1. MnGa$_2$Se$_4$ [No. 82]: r2SCAN heat of formation -0.79 eV per atom
2. KPdS$_2$ [No. 12]: r²SCAN+rVV10 heat of formation -0.80 eV per atom
3. BeAl2O4 [I-42d]: r2SCAN heat of formation -3.14 eV per atom; vs expt.: BeAl2O4 (Pnma): formation enthalpy -2301 kJ/mol (298 K, Kubaschewski's thermochemical tables)
4. RbMn$_3$CrO$_8$ [No. 164]: r²SCAN+rVV10 heat of formation -2.16 eV per atom